{"compound": "NiFe2Co", "space_group": "P-6m2", "method": "PBE", "magnetic moment per atom [μB/atom]": 1.79}
{"compound": "orthorhombic ZrAg5Sn2", "space_group": "Pmm2, no. 25", "system": "Cd_Sn (site 1 of 2), 1/8 substitution", "method": "LDA", "remark": "doubtful: it includes the strain energy of another functional's geometry", "substitutional energy [eV]": -0.02}
{"compound": "(010) orthorhombic ZrNbZn2 surface", "space_group": "Amm2, no. 38", "system": "4.7 Å slab", "method": "PBE", "WF [eV]": 3.52}
{"compound": "Au", "method": "EAM (force field)", "volume [Å³/atom]": 17.0, "experiment": "volume 16.96 Å³/atom (diffraction)"}
{"compound": "hexagonal Ni2P", "method": "LDA (VWN)", "DOS near EF (about ±0.4 eV) [states/eV per atom]": 0.558}
{"compound": "(11-20) trigonal PtCuAl3 surface", "space_group": "P3m1, no. 156", "system": "8.5 Å slab", "method": "PBEsol", "remark": "doubtful: it includes the strain energy of another functional's geometry", "surface energy σ [J/m^2]": 1.38}
{"compound": "ordered In0.5Ga0.5S", "system": "V_Ga (q = 0) in a sheet, supercell of 36 atoms", "method": "HSE06", "remark": "doubtful", "VBM depth below vacuum [eV]": 6.56}
{"compound": "SnSi3", "space_group": "Pmma", "system": "(100) surface, 7.9 Å film, hydrogen-capped", "method": "r²SCAN", "remark": "doubtful: it includes the strain energy of another functional's geometry", "excess energy per unit surface area vs. the bulk and free H2 molecules [J/m^2]": 0.100}
{"compound": "orthorhombic BN", "space_group": "Fmm2, no. 42", "system": "ultrathin sheet, layer count 1", "method": "optB88-vdW", "theoretical Eg^dir [eV]": 4.689, "experiment": "BN (hexagonal (h-BN), P63/mmc): smallest direct gap 6.4 eV (film, 300 K, photocurrent spectroscopy)"}
{"compound": "hexagonal NbSi2", "method": "revTPSS", "DOS near EF (about ±0.4 eV) [states/eV per atom]": 0.321}
{"compound": "C15 ZrV2", "space_group": "Fd-3m, no. 227", "system": "Sc_Zr, 1/8 substitution", "method": "SevenNet-0 (machine-learned potential)", "substitutional energy [eV]": 0.21}
{"compound": "(010) monoclinic Pt6STe5 surface", "space_group": "Cm, no. 8", "system": "17.5 Å slab", "method": "PBE", "WF [eV]": 4.75}